HSE06+D3 gives NaCl-type LiBr a static dielectric constant of 11.4. In the lab, it shows a static permittivity of 13.25 (tabulated).
GGA-PBE gives pyrite-type SiP2 a formation energy of -0.14 eV per atom.
vdW-DF3-opt2 gives gamma-TiAl (P4/mmm) an isotropic shear modulus of 70.4 GPa, an isotropic Young's modulus of 176 GPa, an isotropic Poisson's ratio of 0.252, an elastic constant C11 of 207 GPa, an elastic constant C12 of 61.6 GPa and an elastic constant C13 of 88.8 GPa. As measured, TiAl (γ, P4/mmm) has a shear modulus of 70.1 GPa, a Young's modulus of 170 GPa (298 K, approximate) and a Poisson's ratio of 0.238.
GGA-PBEsol predicts that FeSi-type CrSi has a volume of 11.8 Å³ per atom. As measured, CrSi (P213) has a volume of 12.33 Å³/atom (diffraction).